Calculated properties

XeC2O4F2 [C2/m], at 1.5 GPa
functional: DD-RSH-CAM
calculated E_g^dir: 7.750 eV

Mg6Pd2AlGa [Pmm2], +1% uniaxial strain along [010]
functional: PBEsol
calculated band gap: 0.0 eV

rhombohedral intermetallic Mg4CuZnGa2 [R-3m]
functional: PBEsol
DOS within ~0.2 eV of E_F: 0.333 states/eV per atom

hexagonal intermetallic Pt2Al3 [P63/mmc]
functional: r²SCAN-L
DOS within ~0.2 eV of E_F: 0.416 states/eV per atom

orthorhombic Ag2GeS3 [Cmc21]
functional: r²SCAN
calculated E_g^dir: 1.113 eV
expt.: smallest direct gap = 2.13 eV (powder, UV-vis diffuse reflectance)

karrooite (MgTi2O5)
functional: SG4
volume per atom: 11 A^3/atom
expt.: volume = 11.37 Å³/atom (diffraction)

trigonal intermetallic Mn5Pd [P-3m1]
functional: PET-OMat-S (machine-learned potential)
volume per atom: 12 A^3/atom

ScB3N4 [Amm2], Ima2 order
functional: PBEsol
volume per atom: 8 A^3/atom

La6Sn3O2 [I4/mmm], +2.4% biaxial strain in the (001) plane
functional: BEEF-vdW
volume per atom: 31 A^3/atom

Hf4Co3Au [Pm], on the lattice of Hf4Pt3Au
functional: HISS
calculated band gap: 0.0 eV

hexagonal FeGe
functional: PBEsol+SOC
DOS within ~0.2 eV of E_F: 0.808 states/eV per atom
largest local spin magnetic moment μ_spin: 1.344 Bohr magnetons
max. abs. orbital moment on a single atom: 0.044 Bohr magnetons
expt.: ordered moment = 1.67 μB (hexagonal, for Fe, 4.2 K)

trigonal NbMoSiC3 [P3m1]
functional: PET-OMat-S (machine-learned potential)
K_0: 195 GPa